DFT results

When Ni2SiO4 spinel (spins ferromagnetic) is calculated with GGA-PBE, the largest atomic spin magnetic moment is 1.608 μB. Experiment gives Ni2SiO4 (Pnma) an ordered moment of 2.08 μB (for Ni, 2 K, neutron powder diffraction).
When ordered Ga0.5Al0.5N [P3m1, no. 156] (+1% biaxial strain in the (0001) plane) is calculated with PBE+D3, the E_strain is 2.857 meV atom⁻¹ and the average in-plane normal stress (+ tensile, − compressive) is 4.215 GPa.
When griceite (LiF) (at 20 GPa) is calculated with GW (G0W0 from PBE), the calculated minimum direct energy gap is 15.93 eV. Measurements on LiF (Fm-3m) at ambient pressure find a band gap of 13.7 eV (single crystal, direct).
When Al2PAs [P3m1] (+1.5% uniaxial strain along [11-20]) is calculated with r²SCAN, the static dielectric constant is 9.9.
We ran HSE06@PBE on TaSbO5 [I4mm] (at 7.5 GPa) and found that its calculated minimum direct energy gap is 3.795 eV.
When Ti3Sr2BaO9 [P-3m1, no. 164] is calculated with GGA-PBE, the bulk modulus K is 168 GPa.
We ran HSEsol on 3R-InCuO2 (+0.75% biaxial strain in the (11-20) plane) and found that its calculated bandgap is 1.56 eV.
When HgNaAsS3 [Cc, no. 9] is calculated with PBE0@PBE, the calculated bandgap is 3.10 eV.
We ran HSE06@PBE on LiCl [P63mc] and found that its calculated minimum direct energy gap is 7.181 eV. As measured, LiCl (rock salt, Fm-3m) has a band gap of 9.4 eV (mostly low-temperature values).
When an isolated sheet of Sb2S3 (-1.5% biaxial strain in its plane) is calculated with GGA-PBEsol, the electron band mass is 0.20 m_e.
We ran GGA-PBE on PbNa2O2 [C2/c, no. 15] and found that its lowest q = 0 optical phonon frequency ν_opt (minus sign if imaginary) is -82.35 1/cm, its mean electronic dielectric constant ε_∞ is 4.201 and its n_avg (long-wavelength limit, mean over directions) is 2.050.
We ran PBE+U on CuCl [F-43m] (on the lattice of CuBr) and found that its directional harmonic mean hole mass ⟨1/m_h*⟩⁻¹ is 1.132 m_e, its Voigt–Reuss–Hill shear modulus is 10.93 GPa, its polycrystalline Young's modulus (Hill) is 26.88 GPa, its single-crystal elastic constant C11 is 27.35 GPa and its single-crystal elastic constant C12 is 11.16 GPa. Experiment gives unstrained CuCl (F-43m) a hole mass of 2.01 m_e (from emission band temperature shift, exciton-electron collision emission), a shear modulus of 8.9 GPa and a Young's modulus of 24.8 GPa. Experiment gives unstrained CuCl (sphalerite, F-43m) a C11 of 45.4 GPa and a C12 of 36.2 GPa (300 K).